Simulation summary

formula & space group & case & functional & remark & result & lab value \\
\hline
AlNiWRu & F$\bar{4}$3m & in the RuCoNiAl lattice & GGA-PBEsol & - & nearest-neighbor distance averaged over all atoms 2.487 angstrom; avg. NN distance at the W site (8 neighbors) 2.487 angstrom & - \\
AuIn4 & C2/m & +1% biaxial strain in the (100) plane & GGA-PBEsol & - & lattice constant a 6.085 angstrom; lattice parameter b 3.588 angstrom; unit cell dimension c 11.18 angstrom; theoretical density 9.068 g/cc; nearest-neighbor distance averaged over all atoms 2.934 angstrom; smallest first-neighbour distance of gold 2.804 angstrom & - \\
rock-salt SnTe & Fm-3m & - & GGA-PBEsol & - & theoretical density 6.621 g/cc; nearest-neighbor distance averaged over all atoms 3.138 angstrom; lattice constant a 6.275 angstrom; avg. NN distance at the Sn site (6 neighbors) 3.138 angstrom & density 6.445 g/cm³ (single crystal, 300 K), a = 6.315 Å (B1) \\
Ni$_2$PAs & Amm2 & under biaxial strain of -0.5% in the (001) plane & GGA-PBEsol & - & maximum first-shell P–neighbour separation r$_{max}$ 2.368 angstrom; out-of-plane strain normal to (001) 0.562 % & - \\
TaGa & Cmmm & - & r²SCAN & - & wavenumber of the lowest-lying optical phonon at the Brillouin zone centre (negative if imaginary) 62.78 cm⁻¹ & - \\
simple cubic Ge & Pm-3m & - & GGA-PBE & - & single-crystal elastic constant C44 12.41 GPa; ν$_{VRH}$ 0.343; aggregate compressional wave velocity V$_P$ 4.055 km s⁻¹; transverse acoustic velocity v$_T$ in polycrystalline form 1.984 km s⁻¹; Debye temperature derived from elastic moduli 244.6 K & Ge (Fd-3m): longitudinal speed of sound 5.18 km/s (293 K), transverse speed of sound 3.1 km/s (293 K); Ge (diamond, Fd-3m): Poisson's ratio 0.26 (300 K), Debye temperature 370 K (0 K) \\
Cd3Sb2 & Pn-3m & - & r2SCAN+rVV10 & - & calculated energy band gap 0.0 eV & - \\
Pb2In2Se5 & P-3m1 & - & HSE & - & calculated smallest valence-to-conduction band gap at the same k-point 0.919 eV & - \\
Mo$_3$W & Pmma & uniaxially strained by +3.6% along [001] & EAM (force field) & - & strain energy 20.74 meV/atom; uniaxial tensile stress (negative in compression) 11.79 GPa & - \\
B2 CoFe & Pm$\bar{3}$m & - & GGA-PBE & - & density of electronic states g(E) within roughly 0.2 eV on either side of the Fermi level 0.719 states/eV per atom; mean Fermi speed 3.431 10⁵ m/s; spin polarisation of the electronic states near the Fermi level -61.62 %; maximum local spin moment 2.769 μ_B & ordered moment 2.9 μB (for Fe, ordered alloy, neutron diffraction and magnetometer) \\
PbCdS$_2$ & P4/mmm & - & GGA-PBE & - & volume 24 Å³/atom & - \\
SnGeTe2 & Cm & - & GGA-PBEsol & doubtful: the gap is so narrow that the bands may be inverted & hole effective mass (harmonic mean over directions) 0.049 m_e & - \\
Cs2CuAsF6 & P4/mmm & - & r2SCAN+D3(BJ) & - & calculated energy band gap 0.0 eV & - \\
PdPtCoMn & Pmmm & - & MACE-MPA-0 (machine-learned potential) & without LO-TO splitting & highest optical phonon frequency at Γ 210 cm⁻¹ & - \\
anti-NiAs-type NbN & - & under biaxial strain of +2% in the (0001) plane & rSCAN & - & volume 11 Å³/atom & unstrained NbN (P63/mmc): volume 10.55 Å³/atom (diffraction) \\
GaScO$_3$ & P6$_3$/mmc & under biaxial strain of -2.4% in the (11$\bar{2}$0) plane & PET-OMat-S (machine-learned potential) & - & volume 11 Å³/atom & - \\